Q: What does DD-PBE0 give for Ge(Te) (4-fold site) in digallium pentatelluride (I4/m) (1 in 20)?
A: The theoretical widest DOS gap near the Fermi level EF is 1.182 eV and the theoretical E_gap (HOMO-LUMO) is 1.182 eV.
Measurements on Ga2Te5 (I4/m) find a smallest direct gap of 1.36 eV (film, optical absorption corrected for scattering).

Task: estimate the HISS result for the (11-20) surface plane of MgLu₂TiO₆ (R-3) (8.1 Å film).
Answer: theoretical electronic band gap 5.8 eV

Q: What does HSE12 give for the (110) surface plane of In₆HgTe₄ (P-1) (8.1 Å film) (remark: doubtful: this k-mesh is coarse for a metal)?
A: The ionization potential (IP) is 4.8 eV.

Task: estimate the HSEsol result for Ir substituting for Ga in Ti2GaC MAX phase (P63/mmc) (1 in 8).
Answer: D(E) averaged from about 0.4 eV below to about 0.4 eV above EF 0.376 states/eV per atom

Q: What does DFT (PBEsol) give for the (10-10) surface plane of delafossite silver aluminium oxide (R-3m) (4.2 Å film)?
A: The work function φ is 5.6 eV.

Q: What does DFT (PBEsol) give for Pd(Au)× (7-fold site) in Ba₆PdAu₂Ag (R3) (30-atom cell, from the pure elements)?
A: The defect formation energy is 0.3 eV.

Q: What does PET-MAD-S 1.6 (machine-learned potential) give for a neutral Y-on-Ba antisite (site 2 of 2) in Ba2LaYSe4 (P2/m) (32-atom cell, from the pure elements)?
A: The defect formation energy is 1.0 eV.

Task: estimate the DFT (PBEsol) result for Sr₂Cu₂CoO₂S₂ (I4/mmm).
Answer: net magnetic moment μ 0.2 μB per atom

Task: estimate the r²SCAN+SOC result for the (100) surface plane of SrMgAu₅ (I-4m2) (3.6 Å film) (remark: doubtful: it includes the strain energy of another functional's geometry).
Answer: surface energy 1.1 J m-2

Task: estimate the DFT (PBEsol) result for Y2PtAl (P4/mmm).
Answer: elastic constant C13 67.41 GPa, elastic constant C33 101.2 GPa, elastic constant C44 48.38 GPa, Poisson's ratio (Voigt–Reuss–Hill average) 0.305, polycrystalline longitudinal sound velocity 4.263 km s⁻¹ and shear sound speed (polycrystalline) 2.258 km s⁻¹

Q: What does hybrid DFT (HSE06) give for BaAu₂SiSe₄ (I222)?
A: The lattice constant a is 6.602 angstrom, the unit-cell parameter b is 8.189 angstrom, the c is 8.330 angstrom, the calculated density is 6.454 g/cm3, the nearest-neighbor distance averaged over all atoms is 2.470 angstrom and the closest atom–atom distance is 2.296 angstrom.

Task: estimate the DFT (PBEsol) result for the (11-20) surface plane of Li₂TiN₂ (P-3m1) (6.1 Å film).
Answer: surface energy 1.5 J m-2

Task: estimate the r²SCAN+SOC result for the (100) surface plane of BaPt₄Si₄ (I4/m) (16.9 Å film) (remark: doubtful: it includes the strain energy of another functional's geometry).
Answer: surface energy 1.3 J m-2

Q: What does PET-OMat-S (machine-learned potential) give for Arᵢ× in AuAg (P-3m1) (36-atom cell, Au-rich)?
A: The defect formation energy is 5.3 eV.

Task: estimate the DFT (PBEsol) result for Cd(V) in indium orthovanadate-V (1 in 4) (remark: doubtful: the cell isn't fully relaxed).
Answer: net spin magnetic moment per cell 1.802 μ_B and largest single-site spin moment (m_max) 0.282 μ_B

Task: estimate the hybrid DFT (HSE06) result for ordered BaSe₀.₇₅Te₀.₂₅ (I4/mmm).
Answer: VRH shear modulus G 21.15 GPa, Hill Young's modulus EH 53.00 GPa, elastic constant C11 80.45 GPa, elastic constant C12 12.70 GPa, elastic constant C13 13.22 GPa and elastic constant C33 82.50 GPa

Task: estimate the DFT (r2SCAN) result for Cu2Sb-type manganese aluminum germanide.
Answer: average volume per atom 15 Å³ per atom
As measured, MnAlGe (P4/nmm) has a volume of 15.15 Å³/atom (diffraction).

Task: estimate the DFT (PBEsol) result for N(C)× (next to 6 Ti) in HfTi₂C₂N (P3m1) (54-atom cell, from the pure elements).
Answer: defect formation energy -1.9 eV

Task: estimate the DFT (PBEsol) result for an atomically thin sheet of Hf₂TaS₃Te₃ (remark: doubtful).
Answer: work function φ 4.6 eV

Task: estimate the DFT (PBEsol) result for Ge₄S₂SeTe (R3m).
Answer: Debye temperature (elastic) 282.1 K

Q: What does hybrid DFT (HSE06) give for the (11-20) surface plane of VMoMnFeAl (R3m) (8.1 Å film)?
A: The work function φ is 4.8 eV.

Q: What does DFT (LDA) give for Rb₂ZrBr₅Cl (I4mm) (remark: doubtful: it includes the strain energy of another functional's geometry)?
A: The E_mix (ref. Rb₂ZrBr₆ and Rb₂ZrCl₆, both Fm-3m) is 2.312 meV/atom.

Q: What does DFT (PBEsol) give for Y4ScAu5 (P4/mmm)?
A: The bulk modulus B0 is 99 GPa.

Q: What does DFT (PBEsol) give for KTlI₂ (C2/m) (remark: doubtful: it relaxed to a cell whose proportions differ from the given one's by over 8%)?
A: The Debye temperature (elastic) is 109.0 K.

Task: estimate the BEEF-vdW result for the (010) surface of BeZnS2 (Cm) (3.6 Å film).
Answer: theoretical lowest direct bandgap 3.615 eV

Task: estimate the DFT (PBEsol) result for a (100) film of YRh2B2C (about 8 Å thick).
Answer: lattice constant a 3.745 angstrom, unit-cell parameter b 10.30 angstrom, nearest-neighbor distance averaged over all atoms 1.871 angstrom and thickness t measured between outermost atomic centres 5.690 angstrom

Task: estimate the DFT (r2SCAN) result for Ta₄Mn₆NiAu (P-3m1).
Answer: D(E) averaged from about 0.4 eV below to about 0.4 eV above EF 0.845 states/eV per atom and E_mix (ref. Ta₂Mn₃Au and Ta₂Mn₃Ni, both P63/mmc) 8.251 meV/atom

Q: What does DFT (r2SCAN) give for the (11-20) surface plane of Ta₂CN (P-6m2) (7.4 Å film)?
A: The theoretical electronic band gap is 0.0 eV.

Q: What does DFT (PBEsol) give for ZrTi₂N₃ (P-62c)?
A: The D(E) averaged from about 0.4 eV below to about 0.4 eV above EF is 0.647 states/eV per atom, the DOS spin polarization near EF is -2.98 %, the largest single-site spin moment (m_max) is 0.325 μ_B and the E_mix (ref. TiN and ZrN, both P-62m) is 44.38 meV/atom.

Task: estimate the DFT (PBEsol) result for Sr₂Au₃Zn₄Al (C222).
Answer: lattice constant a 5.976 angstrom, unit-cell parameter b 6.012 angstrom and c 11.33 angstrom

Task: estimate the DFT (PBEsol) result for Brᵢ× in CsYCdBr₆ (P312) (27-atom cell, from the pure elements).
Answer: defect formation energy 0.5 eV

Q: What does PET-MAD-S 1.6 (machine-learned potential) give for Hf₃RhAu₂Al₃ (P-62m) (remark: without LO-TO splitting)?
A: The top zone-centre optical mode is 365 1/cm.